Computed values

Within r²SCAN+D3(BJ), ScInSb2Se6 [Pm] is found to have an E_form of -0.8 eV atom⁻¹.

Within GGA-PBEsol, RbNa2CuO2 [I4/mmm] (remark: without LO-TO splitting) is found to have an ω_max(Γ) of 625 cm^-1.

HfTi5Mo2Ga4 [C2/m] was studied in r²SCAN+SOC, where its D(E) averaged from about 0.4 eV below to about 0.4 eV above EF equals 0.523 states/eV per atom and its mixing energy relative to Ti3MoGa2 and Hf3MoGa2 in the Cmmm structure equals 30.99 meV atom⁻¹.

Sc3In2Al [P4/mmm] was studied in r2SCAN meta-GGA, where its D(E) averaged from about 0.2 eV below to about 0.2 eV above EF equals 0.763 states/eV per atom, its direction-averaged ωp equals 3.559 eV, its in-plane Drude plasma frequency equals 3.698 eV, its direction-averaged ρλ equals 17.27 10⁻¹⁶ Ω m², its ρ0λ within the basal plane equals 15.91 10⁻¹⁶ Ω m² and its c-axis resistivity–mean free path product equals 20.84 10⁻¹⁶ Ω m².

Within OFR2, MgSO4 [I-4] (+1% uniaxial strain along [001]) is found to have a cell volume per atom of 16 A^3/atom. Experiment gives unstrained MgSO4 (Pnma) a volume of 11.35 Å³/atom (diffraction).

Within vdW-DF3-opt1, Mg2CdZnSe2S2 [Cm] is found to have a mixing energy relative to Mg2CdZnSe4 and Mg2CdZnS4 in the Cm structure of 3.071 meV atom⁻¹.

TaCoIrAl [Pmmm] (on the lattice of TaRuIrAl) was studied in MACE-MPA-0 (machine-learned potential), where its lowest Γ-point phonon frequency excluding acoustic modes (imaginary reported as negative) equals 39.54 cm^-1.

Y3GaO6 [Cmc2_1] was studied in r²SCAN+D3(BJ)+SOC, where its calculated band gap equals 4.5 eV. Measurements on Y3GaO6 (Cmc21) find a band gap of 5.49 eV (powder, UV-visible absorption).

Within DFT-LDA, Cs5AuS2Se [P4/mmm] is found to have an E_form of -1.0 eV atom⁻¹.

Within MN12-SX, MgZnO2 [Pmmn] is found to have a calculated direct gap Eg,dir of 4.894 eV. In the lab, MgZnO2 (alloy, P63mc) shows a band gap of 4.5 eV (film).

Within GGA-PBEsol, Li2ZnSiS2Se2 [C2] is found to have an ε(0) of 8.

Within r2SCAN meta-GGA, LuSi2TaO8 [I-4] (on the lattice of LaSi2TaO8) is found to have an average nearest-neighbor distance of 1.753 Å and a mean bond length between the Lu site and its 8 nearest neighbours of 2.369 Å.